Task: estimate the DD-r²SCANH result for Mg incorporated on the Fe sublattice in Rb3FeO3 (space group C2/m) (1 in 6).
Answer: calculated widest gap near the Fermi level 2.643 eV, calculated gap between filled and empty levels 2.643 eV, net spin moment of the cell 4 μB and largest spin moment on one atom 3.963 μB

Task: estimate the SCAN+rVV10 result for W2RuSe4 (space group P-1).
Answer: calculated widest gap near the Fermi level 0.649 eV and calculated gap between filled and empty levels 0.649 eV

Q: What does mBJ give for Ag incorporated on the Mg sublattice in ScGaMgO4 (space group R3m) (1 in 4)?
A: The calculated widest gap near the Fermi level is 2.657 eV and the calculated gap between filled and empty levels is 0.982 eV.

Task: estimate the PBEsol+D3 result for a neutral Cd interstitial in CdZn3S2Se2 (space group P-4m2) (32-atom cell).
Answer: calculated widest gap near the Fermi level 0.604 eV and calculated gap between filled and empty levels 0.582 eV

Task: estimate the sX-LDA result for a neutral Ga vacancy (site 3 of 3) in Ga6PAs5 (space group P31m) (36-atom cell).
Answer: calculated widest gap near the Fermi level 0.621 eV, net spin moment of the cell 1 μB and largest spin moment on one atom 0.137 μB

Measurements on undoped LaNbO4 (monoclinic fergusonite, C2/c) find a band gap of 4.35 eV (powder, UV-vis diffuse reflectance).
Q: What does DD-r²SCANH give for Lu incorporated on the Nb sublattice in fergusonite LaNbO4 (space group C2/c) (1 in 4)?
A: The calculated widest gap near the Fermi level is 3.017 eV, the calculated gap between filled and empty levels is 2.874 eV, the net spin moment of the cell is 2 μB and the largest spin moment on one atom is 0.847 μB.

Task: estimate the r²SCAN+rVV10 result for InGa5PAs5 (space group P2).
Answer: calculated widest gap near the Fermi level 0.883 eV and calculated gap between filled and empty levels 0.883 eV

Task: estimate the rVV10 result for a neutral vacancy on the Se sublattice (site 2 of 3) in WMo2S3Se3 (space group P3m1) (36-atom cell).
Answer: calculated widest gap near the Fermi level 0.228 eV and calculated gap between filled and empty levels 0.228 eV

Task: estimate the r²SCAN+D4 result for a neutral vacancy on the Rb sublattice in RbKAuSb (space group P2_1/m) (32-atom cell).
Answer: calculated widest gap near the Fermi level 1.110 eV and calculated gap between filled and empty levels 0.000 eV

Q: What does HISS give for BeZn8Te9 (space group Cm) (close pair)?
A: The calculated widest gap near the Fermi level is 2.780 eV and the calculated gap between filled and empty levels is 2.780 eV.

In experiments on undoped HgTe (F-43m), the band gap is 0.0 eV (300 K).
Q: What does r²SCAN give for Mg substituting for Hg in HgTe (space group P3221) (1 in 12)?
A: The calculated widest gap near the Fermi level is 0.944 eV and the calculated gap between filled and empty levels is 0.944 eV.

Q: What does v2-sregTM give for Ag incorporated on the Mg sublattice in Mg4P6N12S (space group I-43m) (25% Ag)?
A: The calculated widest gap near the Fermi level is 4.119 eV and the calculated gap between filled and empty levels is 0.000 eV.

Q: What does HSE give for BaCaAg2As2 (space group P-3m1)?
A: The calculated widest gap near the Fermi level is 0.548 eV and the calculated gap between filled and empty levels is 0.548 eV.

Q: What does PBE0-1/3+SOC give for P incorporated on the Sb sublattice in Ga7As5Sb2 (space group Imm2) (1 in 4)?
A: The calculated widest gap near the Fermi level is 1.951 eV and the calculated gap between filled and empty levels is 1.951 eV.

Q: What does HSE give for a neutral vacancy on the O sublattice (site 1 of 3) in NiSe2O5 (space group C2/c) (32-atom cell)?
A: The calculated widest gap near the Fermi level is 2.995 eV, the calculated gap between filled and empty levels is 2.995 eV, the net spin moment of the cell is 0.000 μB and the largest spin moment on one atom is 1.772 μB.

Task: estimate the GGA-PBEsol result for neutral interstitial H in In2Ga4P3As3 (space group P-4m2) (24-atom cell) (remark: doubtful: the moment doesn't fit the electron count, so bands are partly filled on this k-mesh).
Answer: calculated widest gap near the Fermi level 0.256 eV and calculated gap between filled and empty levels 0.000 eV